DFT results

crystal	space group	case	observed	method	remark	V/N [Å^3/atom]
Pr2O3	P-3m1, no. 164	-	Pr2O3 (P321): volume 15.40 Å³/atom (diffraction)	MACE-MPA-0 (machine-learned potential)	-	16.1
SrNi3O4	Pm-3n, no. 223	-	-	CHGNet 0.3.0 (machine-learned potential)	-	12.0
Ti3Ag3Ni2	R-3m, no. 166	-	-	SevenNet-l3i5 (machine-learned potential)	-	15.8
RhCu6Pt	P-6m2, no. 187	-	-	DFT (PBEsol)	-	12.2
YLuN2	P-3m1, no. 164	at 12 GPa	-	DFT (r2SCAN)	-	13.2
VRu2TiN4	P3m1	-	-	DFT (PBEsol)	-	9.4
Fe2Pd9Bi	I4/mmm, no. 139	I4/mmm order with 67% unlike pairs	-	DFT (r2SCAN)	not the ground state	15.3
PuNi5	P6/mmm, no. 191	-	volume 13.62 Å³/atom (diffraction)	PET-OMat-S (machine-learned potential)	-	13.4
C5H5FIN	P21/m, no. 11	at 4.5 GPa	-	PET-OMAD-S+D3(BJ) (machine-learned potential)	-	10.0
LaSb2O4Cl	P4/mmm, no. 123	-	-	WC	-	16.2
Sc2TiN3	P-3m1, no. 164	-	-	PET-OMAD-S (machine-learned potential)	-	10.4
In8AlGaAs10	Cm	+1% uniaxial strain along [010]	-	DFT (PBEsol)	-	27.2